Simulation summary

## zinc-blende AlAs in F-43m, -1.6% uniaxial strain along [001]
PBE+D3 results
calculated minimum direct band gap: 1.866 eV
measured: unstrained AlAs (F-43m): smallest direct gap = 3.1 eV

## MgCdSe2 in R-3m, on the lattice of MgZnSe2
GGA-PBEsol results
calculated minimum direct band gap: 0.852 eV

## LaOCl in P4/nmm, at 3 GPa
HSE06@PBE results
calculated minimum direct band gap: 5.987 eV

## brucite MgH₂O₂ in P3̄m1, +2.4% shear deformation between [112̄0] and [11̄00]
r2SCAN+D3(BJ) results
calculated minimum direct band gap: 5.322 eV

## Sc3AlN4 in I4/mmm, +1% biaxial strain in the (001) plane, other dimensions held
optB88-vdW results
calculated minimum direct band gap: 0.407 eV

## InBN₂ in P4̄m2, (001) in-plane biaxial strain of -3%
r²SCAN results
calculated minimum direct band gap: 1.012 eV

## PbF2 in Fm-3m
PBE0@PBE results
calculated minimum direct band gap: 6.603 eV
measured: band gap = 5.0 eV (CaF2 type, approximate)

## GaAs, uniaxial [110] strain of -2.4%
HSE06@PBE results
calculated minimum direct band gap: 1.057 eV
measured: unstrained GaAs (zincblende, F-43m): band gap = 1.4 eV

## half-Heusler TiCoSb, (001) in-plane biaxial strain of +1.2%
WC results
calculated minimum direct band gap: 1.734 eV

## cubic BAs, (111) in-plane biaxial strain of -2.4%
GW (G0W0@PBEsol) results
calculated minimum direct band gap: 3.660 eV
measured: unstrained BAs (zinc blende, F-43m): smallest direct gap = 4.12 eV (300 K, spectroscopic ellipsometry)

## antifluorite Na₂Se, (110) in-plane biaxial strain of +1%
GW (G0W0@PBE) results
calculated minimum direct band gap: 3.548 eV

## cubic diamond (C), pressure: 15 GPa
GW (G0W0@PBE) results
calculated minimum direct band gap: 7.482 eV
measured: C (diamond, Fd-3m) at ambient pressure: smallest direct gap = 7.2 eV (298 K)

## SrTe in Fm3̄m, lattice parameters set to BaTe values
revPBE results
calculated minimum direct band gap: 2.477 eV
measured: unstrained SrTe (Fm-3m): smallest direct gap = 3.6 eV (optical spectroscopy)

## InGaN₂ in R3̄m, (0001) in-plane biaxial strain of -3%
r²SCAN results
calculated minimum direct band gap: 1.381 eV
measured: In0.5Ga0.5N (alloy, wurtzite, P63mc): band gap = 1.75 eV (film, 295 K, optical absorption)

## NaSbSe₂ in R3̄m
rSCAN results
calculated minimum direct band gap: 1.154 eV
measured: NaSbSe2 (Fm-3m): band gap = 1.3 eV (298 K, approximate)

## rock-salt RbH in Fm-3m
GW (G0W0@PBE) results
calculated minimum direct band gap: 5.123 eV
measured: band gap = 4.91 eV (powder, optical transmission)

## MgZnO₂ in P4/mmm
LDA results
calculated minimum direct band gap: 2.978 eV
measured: MgZnO2 (alloy, P63mc): band gap = 4.5 eV (film)

## zincblende AlP, (001) in-plane biaxial strain of -4.5%
HSE results
calculated minimum direct band gap: 3.985 eV
measured: unstrained AlP (F-43m): smallest direct gap = 3.56 eV (300 K)

## CuAu-ordered InGaP₂ in P4̄m2
HSE06@PBE results
calculated minimum direct band gap: 1.743 eV
measured: Ga0.5In0.5P (alloy, F-43m): band gap = 1.9 eV (298 K, direct, random alloy (disordered Ga/In))

## Al₂AsSb in P4̄m2, pressure: 4 GPa
PBE0 results
calculated minimum direct band gap: 1.957 eV

## wurtzite MgSe in P63mc, -2% biaxial strain in the (0001) plane
GGA-PBEsol results
calculated minimum direct band gap: 2.593 eV
measured: unstrained MgSe (zincblende, F-43m): band gap = 4.0 eV

## cubic perovskite CsCaF₃ in Pm3̄m, pressure: 4 GPa
HSE results
calculated minimum direct band gap: 9.691 eV

## YScAl2N4 in R-3m
r²SCAN results
calculated minimum direct band gap: 2.050 eV

## Sc2GaN3 in I4/mmm
GGA-PBEsol results
calculated minimum direct band gap: 0.376 eV